Computed values

| Formula | Space group | Case | Functional | Remark | Result | measured |
|---|---|---|---|---|---|---|
| rhombohedral ScInO₃ | R32 | biaxially strained by +1% in the (0001) plane | HSE | - | calculated E_g (direct) 4.664 eV | - |
| spinel nickel cobalt sulfide | - | - | r²SCAN | - | near-Fermi-level density of states (DOS, window half-width ≈ 0.4 eV) 0.489 states/eV per atom | - |
| orthorhombic HfTi₃O₈ | C222 | - | HSEsol | - | calculated bandgap energy 3.68 eV | - |
| tetragonal Ge₂SiN₄ | I-42d | biaxially strained by -1% in the (001) plane | DFT-LDA | doubtful | directional harmonic mean hole mass ⟨1/m_h*⟩⁻¹ 1.391 m_0 | - |
| delafossite ScCuO₂ | R-3m | +2.4% [0001] uniaxial strain | PBE0 | - | calculated E_g (direct) 4.456 eV | unstrained ScCuO2 (3-layer polytype, R-3m): optical gap 3.88 eV (powder, UV-vis absorption spectra) |
| orthorhombic TiHf | Pmm2 | +1% [100] uniaxial strain | GGA-PBEsol | - | volume per atom 19.2 Å^3/atom | - |
| trigonal SrMn₂As₂ | P-3m1 | biaxially strained by -1.6% in the (0001) plane | SevenNet-l3i5 (machine-learned potential) | - | energy relative to the unstrained structure 3.723 meV atom⁻¹; mean in-plane stress (negative in compression) -1.795 GPa | - |
| orthorhombic ZrTiNbN₃ | Imm2 | -2.25% [100] uniaxial strain | r²SCAN | - | near-Fermi-level density of states (DOS, window half-width ≈ 0.2 eV) 0.394 states/eV per atom | - |
| B2 NiGa | - | - | GGA-PBE | - | near-Fermi-level density of states (DOS, window half-width ≈ 0.2 eV) 0.448 states/eV per atom; ⟨v_F⟩ 7.107 10⁵ m/s; direction-averaged Drude plasma frequency 7.047 eV; ⟨ρλ⟩ (orientational average) 7.247 10⁻¹⁶ Ω m² | - |
| perovskite RbMnF3 | Pm-3m | - | GGA-PBE | - | volume per atom 15.8 Å^3/atom | - |
| trigonal Ge₂Ga₂Te₅ | P-3m1 | biaxially strained by +0.8% in the (0001) plane | GGA-PBEsol | doubtful | near-Fermi-level density of states (DOS, window half-width ≈ 0.2 eV) 0.374 states/eV per atom | - |
| rhombohedral MoW₃S₈ | R3m | - | PBE+D3(BJ) | - | volume per atom 17.3 Å^3/atom | - |
| H2Mg2SiO5 | Imm2 | - | revTPSS | - | calculated bandgap energy 4.66 eV | - |
| monoclinic Fe₄PtNi₃ | C2/m | - | SevenNet-0 (machine-learned potential) | - | bulk modulus B_0 145 GPa | - |
| tetragonal NaMgAs | P4/nmm | biaxially strained by -2.4% in the (001) plane | PBE0@PBE | - | calculated E_g (direct) 2.372 eV | - |
| orthorhombic LaPt | Cmcm | - | GGA-PBEsol | - | mass density 11.40 g/cm^3; mean NN distance 3.005 Å; lattice parameter a 3.942 Å; b lattice parameter 10.98 Å; c lattice constant 4.493 Å; Pt-site bond length averaged over the 9 nearest neighbours 3.052 Å | a = 3.974, b = 11.037, c = 4.558 Å (on the paper's own axes) |